DFT results

We ran PET-OMat-S (machine-learned potential) on a neutral V_In center (4-fold site) in cubic Ni3In7 (Im-3m) (Ni-rich limit, 40-atom supercell) and found that its defect formation energy is 1.32 eV. We ran DFT-PBEsol on rhombohedral Mg3Hf2 (R-3m) and found that its bulk modulus is 60 GPa. When rhombohedral SrMg2Cu2Sn2 (R-3m) is calculated with DFT-HSE06 (remark: doubtful: it includes the strain energy of another functional's geometry), the energy of formation is -0.36 eV/atom. When orthorhombic AlGaO2 (Imm2) is calculated with DFT-HSE06, the calculated band gap is 3.88 eV. We ran HISS on the (001) surface of LaCoGe2 (Cmcm) (8.4 Å film) and found that its density of states within about 0.2 eV of the Fermi level is 0.417 states/eV per atom. When the (001) surface of Pb4CdS5 (I4/m) (11.7 Å film) is calculated with TM, the ionization energy is 4.56 eV. We ran r2SCAN+D3(BJ)-ATM on Cu substituting for Zn in orthorhombic ZnGeN2 (Pna21) (1 in 8) (remark: doubtful: it includes the strain energy of another functional's geometry) and found that its substitution energy is 2.32 eV. We ran PET-OMat-S (machine-learned potential) on the tetragonal Hf5MoRu4 (110) surface (P4/mmm) (film thickness 4.5 Å) and found that its surface energy is 1.99 J/m2. We ran DFT-r2SCAN on monoclinic Mg8Pd2Ag4SnSi (C2/m) (remark: doubtful: it includes the strain energy of another functional's geometry) and found that its energy of formation is -0.28 eV/atom. When Zn2CdHgTe3Se (Cm) is calculated with DFT-r2SCAN, the mean electron mass is 0.07 m_e. When the (100) surface of TiVN (P21/c) (10.0 Å film) is calculated with DFT (LDA), the work function is 3.33 eV. When fergusonite YNbO4 (C2/c) is calculated with DD-RSH-CAM, the calculated widest gap near the Fermi level is 6.503 eV and the calculated gap between filled and empty levels is 6.503 eV. When it is measured, the band gap is 4.55 eV (monoclinic fergusonite, powder, UV-vis diffuse reflectance). We ran PBEsol+D3(BJ) on a Cd_Zn center (site 1 of 2) in orthorhombic ZnTe (Pmmn) (1/12 substitution) (remark: doubtful: it includes the strain energy of another functional's geometry) and found that its substitution energy is -0.07 eV. We ran GFN1-xTB (tight binding) on orthorhombic Ge3Si2 (Imm2) and found that its calculated gap between filled and empty levels is 0.076 eV. We ran DFT-PBEsol on ReB2-type WB2 (P63/mmc) and found that its density of states within about 0.4 eV of the Fermi level is 0.143 states/eV per atom. When a neutral Te interstitial in Hf5Se7Te3 (Cm) (30-atom cell, from the pure elements) is calculated with r2SCAN+D3(BJ), the defect formation energy is 2.28 eV. When the tetragonal CaAu4Ag2 (101) surface (I4/mmm) (film thickness 4.3 Å) is calculated with PET-OMat-S (machine-learned potential), the surface energy is 0.80 J/m2. When a neutral V_In center in orthorhombic HfMnInS3 (Cmcm) (vs. pure elements, 36 atoms/cell) is calculated with DFT-r2SCAN (remark: not the ground state), the defect formation energy is -0.37 eV. We ran DFT-HSE06 on a Ni_Cu center in orthorhombic Rh4CuAl3 (Pmmm) (1/4 substitution) and found that its density of states within about 0.4 eV of the Fermi level is 0.278 states/eV per atom. When a Te_As center in a sheet of GeAsSe (1/12 substitution) is calculated with DFT (LDA) (remark: doubtful), the work function is 4.11 eV. We ran SOGGA on Hf5PtZn4 (P4/mmm) and found that its density of states within about 0.2 eV of the Fermi level is 0.545 states/eV per atom. We ran DFT-r2SCAN on Zr2Rh2Au (P4/mbm) and found that its density of states within about 0.2 eV of the Fermi level is 0.670 states/eV per atom. We ran DFT-PBEsol on a neutral Te_Zn center (site 7 of 7) in rhombohedral Zn7S6Te (R3m) (vs. pure elements, 42 atoms/cell) and found that its defect formation energy is 2.75 eV. We ran DFT (LDA) on a 2D sheet of monoclinic PbSnS2 (P21/c) (1L) and found that its ionization energy is 4.82 eV.